DD-r2SCANH predicts that Al2AsSb [I-42d] (+1.2% biaxial strain in the (001) plane) has a calculated min. direct gap of 1.806 eV. DFT (r2SCAN) predicts that tetragonal LaNi₂P₂ [I4/mmm] has a cell length a of 3.991 angstrom, a lattice constant c of 9.698 angstrom, a ρ_calc of 6.843 g/cm³, a nearest-neighbor distance averaged over all atoms of 2.452 angstrom, a minimum distance from La to its nearest neighbors of 3.109 angstrom and a maximum first-shell bond length around lanthanum of 3.140 angstrom. Experimentally, LaNi2P2 (I4/mmm) has a = 4.007, c = 9.632 Å (295 K, X-ray diffraction).